{"formula": "Nb3W3C5", "sg": "Cm", "case": "Sc substituting for Nb (site 1 of 2), 11.1% Sc", "xc": "PBEsol", "lattice parameter a [angstrom]": 5.363, "unit-cell edge length b [angstrom]": 9.351, "unit-cell parameter c [angstrom]": 5.334, "average bond length at the dopant site (5 nearest neighbors) [angstrom]": 2.198, "lattice volume change on a per-atom basis [%]": 0.114}
{"formula": "WMoS4", "sg": "P-6m2", "case": "chromium substituting for molybdenum (Cr_{Mo}), under +3% of biaxial strain in the (0001) plane, 1 in 4", "xc": "HSE06", "remark": "doubtful", "calculated max. energy gap near EF [eV]": 0.603, "calculated E_gap (HOMO-LUMO) [eV]": 0.603, "expt.": "undoped WMoS4 (alloy, P63/mmc): band gap = 1.4 eV (photoluminescence at ambient conditions)"}
{"formula": "MgCdSn2O6", "sg": "R3", "case": "neutral magnesium antisite on the cadmium site (Mg_{Cd}), 40-atom cell", "xc": "PBE", "mean outward displacement of first-shell atoms from the defect site [angstrom]": -0.116, "maximum change in position of a host atom [angstrom]": 0.158}
{"formula": "RuCoSi2 (100)", "sg": "P21", "case": "13.7 Å film", "xc": "PBEsol", "average nearest-neighbor distance [angstrom]": 2.309, "film thickness (nucleus to nucleus) [angstrom]": 12.51, "shortest interatomic distance d_min [angstrom]": 2.282}
{"formula": "SrCuO2", "sg": "Cmcm", "case": "(001) surface, 4.0 Å film", "xc": "WC", "conduction band minimum below the vacuum level [eV]": 3.66}
{"formula": "A-type yttrium sesquioxide (0001)", "case": "11.6 Å film", "xc": "MS2", "IP [eV]": 6.42}
{"formula": "aluminium antimonide", "case": "(110) thin film, about 13 Å thick, with P for the outermost Sb", "xc": "HSE06", "conduction band minimum below the vacuum level [eV]": 4.11}
{"formula": "ScNbSi4 (110)", "sg": "F222", "case": "4.2 Å film", "xc": "PET-OMat-S (machine-learned potential)", "surface formation energy [J m⁻²]": 1.33}
{"formula": "anatase-type tin(IV) oxide", "xc": "LDA", "V/N [A^3/atom]": 13.5, "expt.": "SnO2 (P42/mnm): volume = 11.91 Å³/atom (diffraction)"}
{"formula": "alpha-stannous sulfide (110)", "sg": "Pnma", "case": "5.7 Å film", "xc": "MS2", "surface formation energy [J m⁻²]": 0.49}
{"formula": "Mg3STe2 (11-20)", "sg": "P3m1", "case": "6.5 Å film", "xc": "r2SCAN", "calculated band-gap energy [eV]": 2.80}
{"formula": "alpha-PbF2", "sg": "Pnma", "case": "(001) surface, 15.7 Å film", "xc": "HSE06@PBE", "calculated band-gap energy [eV]": 5.65, "expt.": "bulk PbF2 (Fm-3m): band gap = 5.84 eV (298 K, reflectance)"}
{"formula": "HfZr2N3", "sg": "Immm", "xc": "PBE", "V/N [A^3/atom]": 12.0}
{"formula": "4H-germanium (0001)", "case": "6.7 Å film, hydrogen-capped", "xc": "PBE", "IP [eV]": 4.64}
{"formula": "GdYSb2 (11-20)", "sg": "R-3m", "case": "4.4 Å film", "xc": "PBE", "surface formation energy [J m⁻²]": 0.85}
{"formula": "InAlSb2 (11-20)", "sg": "R3m", "case": "9.0 Å film", "xc": "PBEsol", "calculated band-gap energy [eV]": 0.73}